Crystal, Space group, Method, Result, measured
LuMg2Ni, Cmcm, "r2SCAN, for the best-conducting or the mean polarisation", first plasmon energy E_p (best-conducting or mean polarisation) 12.48 eV, -
Bi3Li2Na, P-3m1, DFT-r2SCAN, magnetic moment per atom 0.0 μB per atom, -
CoScTe, F-43m, r2SCAN+rVV10, largest principal effective mass of holes 0.56 m_0; energy separation between the highest and second-highest valence bands at the VBM k-point 0.00 eV; closest approach in energy of the next band to the lowest conduction band in the vicinity of the CBM 1.03 eV; closest approach in energy of the top valence band to the next lower band around the VBM 0.00 eV; conduction-band complexity factor 11.5, -
Cd2LaSbO6, Pc, DFT-r2SCAN, calculated density 7.21 g/cm^3; decomposition energy ΔE_d (compound minus competing phases) 33 meV atom⁻¹; cohesion energy 4.62 eV/atom, -
CuAu-ordered InCuS2, -, DFT-r2SCAN, "direction-averaged CLTE at room temperature (full QHA with r2SCAN) 9.7 ×10⁻⁶ K⁻¹; proportion of the positive part of the thermal expansion coefficient α at room temperature cancelled by phonons with Grüneisen parameter γ < 0, from the r2SCAN functional 8 %; minimum axial CTE at room temperature (r2SCAN) 8.6 ×10⁻⁶ K⁻¹", -
Ni2CaSrP2, P63/mmc, "phonons alone in r2SCAN, at 300 K", electron mean free path λ at room temperature (r2SCAN) 8.6 nm, -
CaAs, P-62m, DFT-PBEsol, calculated density 3.74 g/cm^3; DOS at the Fermi level 0.09 per eV per atom, -
Cs2NO3F, Cm, "G0W0@r2SCAN, before the exciton", calculated G₀W₀ quasiparticle gap (excitonic effects neglected) 7.90 eV, -
epsilon-ZrH2, I4/mmm, "PBEsol, at 300 K with vibrations", "finite-temperature volume V at room temperature (DFT-PBEsol, vibrations included) 9.18 Å^3/atom", volume 9.13 Å³/atom (diffraction)
Hg3AsSe4Br, P63mc, r2SCAN+rVV10, volume per atom 27 Å^3/atom, -
NiSnS2Br2, R-3m, r2SCAN+rVV10, average electron effective mass 0.57 m_0, -
ReHf2Li, Fm-3m, "phonons alone in r2SCAN, at 300 K", electron mean free path λ at room temperature (r2SCAN) 5.4 nm, -